First-principles data

Compound  Space group  Case  Functional  Calculated band-gap energy [eV]  measured
Ta2Co intermetallic  I4/mcm, #140  -2% equibiaxial strain in (110)  r²SCAN+SOC  0.0  unstrained Ta2Co (C16, I4/mcm): band gap 0 eV (a metal, no gap)
Ca2CuO3  Immm  +1% uniaxial strain along [001]  TPSS  0.0  unstrained Ca2CuO3 (Immm): band gap 1.7 eV (electron spectroscopy)
Ba5Sb2OTe  P4/mmm  -  DD-RSH-CAM  1.3  -
Au2SnSb  R-3m  +1.5% biaxial strain in the (11-20) plane  optB88-vdW  0.0  -
MgZrGa6 intermetallic  P4/mmm, #123  -  HSE06 hybrid DFT  0.0  -
Zr6C2O  P-31m, #162  -  HSE06 hybrid DFT  0.0  -
L21 ZrNi2Sn  -  -  HISS  0.0  band gap 0 eV (Heusler, a metal, no gap)
Sc2Ir intermetallic  I4/mmm, #139  -  r²SCAN+D3(BJ)+SOC  0.0  -
Y2C electride  R-3m  -0.8% biaxial strain in the (0001) plane  DFT-LDA  0.0  unstrained Y2C (R-3m): band gap 0 eV (metallic, no gap)
InAl5P4As2  P3m1  on the lattice of InAl5P4Sb2  HSE06 hybrid DFT  1.5  -
zirconium rhodium indium germanide (Zr3RhIn3Ge2)  P-62m, #189  -  DFT-LDA  0.0  -
arsenic trifluoride  Pna21, #33  -  r²SCAN+rVV10  5.7  -